Compound	Symmetry	System	Method	Remark	Result	observed
GeO2	C2/m	(001) surface, 19.6 Å film	r2SCAN+rVV10	doubtful: the cell isn't fully relaxed	calculated bandgap 3.25 eV	bulk GeO2 (rutile, P42/mnm): band gap = 4.68 eV (10 K, optical absorption)
YbPt$_3$(111)	#221	7.0 Å thick film	r²SCAN	-	surface formation energy 1.54 J m⁻²	-
Be$_2$HgZn$_3$S$_6$(100)	#5	16.7 Å thick film	MS1	-	electron affinity 3.53 eV	-
V7Ge	Pm-3	Al substituting for Ge, 1 in 4	HSE	-	mean density of states in a window of roughly ±0.4 eV centred on E$_F$ 0.715 states/eV per atom	-